PET-OMAD-S (machine-learned potential) predicts that cubic perovskite cesium lead triiodide has a bulk modulus of 16 GPa. When CsPbI3 (Pnma) is measured, the bulk modulus is 14 GPa (powder, synchrotron XRD in a diamond anvil cell).

PET-MAD-S 1.6 (machine-learned potential) predicts that SnSi3 (P3m1) (on the lattice of GeSi3) has a bulk modulus of 120 GPa.

GFN1-xTB (tight binding) gives Ru (Fm-3m) a bulk modulus of 215 GPa. Experimentally, Ru (P63/mmc) has a bulk modulus of 316 GPa.

GGA-PBE predicts that Pt3Ru5 (Pmm2) has a bulk modulus of 285 GPa.

LDA predicts that cubic Laves phase Al2Sc has a bulk modulus of 98 GPa.

PBEsol+D3 predicts that ordered InGa0.5Al0.5O3 (P-6m2) has a bulk modulus of 186 GPa.

SevenNet-l3i5 (machine-learned potential) gives Cd2Zn3Se2Te3 (Cm) a bulk modulus of 44 GPa.

SevenNet-0 (machine-learned potential) gives Cu3Co3Fe2 (P-4m2) a bulk modulus of 170 GPa.

GGA-PBE predicts that ordered InP0.25As0.5Sb0.25 (Pm) has a bulk modulus of 47 GPa.

r²SCAN predicts that zinc-blende CdSe (F-43m) has a bulk modulus of 52 GPa. In experiments on CdSe (P63mc), the bulk modulus is 53 GPa.

rev-vdW-DF2 predicts that WTa (Cmmm) has a bulk modulus of 251 GPa.

GGA-PBEsol predicts that HfSrSb2Te2 (P4mm) has a bulk modulus of 59 GPa.

SevenNet-l3i5 (machine-learned potential) gives HfTiC2 (Pmmn) a bulk modulus of 241 GPa.

PET-MAD-S 1.6+D3(BJ) (machine-learned potential) predicts that GeSSe (P3m1) has a bulk modulus of 39 GPa.

GGA-PBEsol predicts that PNbS4 (I-4) has a bulk modulus of 13 GPa.

rVV10 gives ordered W0.25Mo0.75S2 (P-6m2) a bulk modulus of 58 GPa.